Calculated properties

* rhombohedral In<sub>3</sub>Ga<sub>2</sub>P<sub>3</sub>Sb<sub>2</sub> (No. 160), +2% strain applied along the [1-100] axis: r2SCAN V/N 27.3 A^3/atom
* trigonal GaGe<sub>5</sub> (No. 164): HSE12 density of states N(E) averaged over approximately E<sub>F</sub> ± 0.2 eV 0.411 states/eV per atom
* L10 NiPt: LAK density of states N(E) averaged over approximately E<sub>F</sub> ± 0.4 eV 0.851 states/eV per atom, spin polarization ratio near the Fermi energy -64.60 %, largest local magnetic moment (spin contribution) 1.052 Bohr magnetons [experiment: Ni0.5Pt0.5 (alloy, Fm-3m): ordered moment = 0.28 μB (for Ni, magnetic diffuse neutron scattering)]
* cubic TiOs<sub>2</sub>Sn (No. 225), keeping the TiOs<sub>2</sub>Ge lattice: HSE06 (remark: doubtful) calculated direct band gap 1.471 eV